DFT results

Crystal; Symmetry; Case; Functional; Result; expt.
Ta3NbC4; P-6m2; -; DFT-r2SCAN; "lattice parameter along the a axis 3.706 Å; cell length c 8.815 Å"; -
H4NF; P63mc; -; DFT (LDA); "lattice parameter along the a axis 4.341 Å; cell length c 7.037 Å"; a = 4.436, c = 7.158 Å (diffraction)
TiMoN2; P63/mmc; -; DFT-PBEsol; "lattice parameter along the a axis 2.833 Å; cell length c 11.09 Å"; -
GaSe; -; free-standing 2D crystal; DFT-PBE; "lattice parameter along the a axis 3.819 Å; thickness between the outermost atoms 4.836 Å"; -
CoAl7; P-6m2; copper incorporated on the cobalt sublattice, 1 in 4; DFT-PBEsol; "lattice parameter along the a axis 2.825 Å; cell length c 17.57 Å; mean dopant–neighbour distance over the 6 closest atoms 2.479 Å; volume change per atom 0.456 %"; -
Li4AgCl5; I4/mmm; selenium incorporated on the chlorine sublattice (next to 1 Ag and 5 Li), 20% Se; DFT-PBE; "lattice parameter along the a axis 3.490 Å; cell length c 32.30 Å; mean dopant–neighbour distance over the 6 closest atoms 2.799 Å; volume change per atom 5.702 %"; -
La2Al2I; P63/mmc; sulfur incorporated on the iodine sublattice, 12.5% S; DFT-r2SCAN; "lattice parameter along the a axis 4.396 Å; cell length c 17.52 Å; mean dopant–neighbour distance over the 6 closest atoms 3.199 Å; volume change per atom -1.638 %"; -
Hg3Zn5S8; P3m1; Pb substituting for Hg (site 3 of 3), 1 in 9; DFT-PBE; "lattice parameter along the a axis 3.976 Å; cell length c 26.66 Å; mean dopant–neighbour distance over the 4 closest atoms 2.773 Å; volume change per atom 1.141 %"; -
Zr2SnSiO8; I-4m2; -; DFT-PBE; "lattice parameter along the a axis 6.803 Å; cell length c 6.438 Å"; -
SnTe2; -; free-standing 2D crystal; DFT-PBE; "lattice parameter along the a axis 4.132 Å; mean nearest-neighbour distance 2.979 Å; thickness between the outermost atoms 3.568 Å; Te–neighbour distance averaged over the 3 closest atoms 2.979 Å"; -
Na6SbBi; P-6m2; -; DFT-PBEsol; "lattice parameter along the a axis 5.365 Å; cell length c 9.547 Å"; -
NbW2MoS8; Pmm2; Br substituting for S (next to 2 Mo and 1 W), 1 in 32; r2SCAN+D3(BJ); "lattice parameter along the a axis 3.213 Å; cell length b 12.21 Å; cell length c 5.575 Å; mean dopant–neighbour distance over the 3 closest atoms 2.594 Å; volume change per atom -0.066 %"; -
HfTiSi4; Amm2; gallium incorporated on the silicon sublattice (site 3 of 4), 25% Ga; DFT-PBE; "lattice parameter along the a axis 3.652 Å; cell length b 3.667 Å; mean dopant–neighbour distance over the 8 closest atoms 2.697 Å; volume change per atom 2.468 %"; -
Ga3Al2As2Sb3; R3m; -; DFT-PBE; "lattice parameter along the a axis 4.259 Å; cell length c 52.16 Å; theoretical density 4.731 g/cc; mean nearest-neighbour distance 2.575 Å; closest atom–atom distance 2.494 Å"; -
Ga3AlO6; Cm; N substituting for O (site 2 of 6), 1 in 18; DFT-PBE; "lattice parameter along the a axis 12.46 Å; cell length b 3.068 Å; cell length c 5.801 Å; mean dopant–neighbour distance over the 3 closest atoms 1.904 Å; volume change per atom 0.678 %"; -
Ga2NAs; R3m; sulfur incorporated on the nitrogen sublattice, 1 in 7; DFT-PBEsol; "lattice parameter along the a axis 3.677 Å; cell length c 17.94 Å; mean dopant–neighbour distance over the 4 closest atoms 2.519 Å; volume change per atom 5.038 %"; -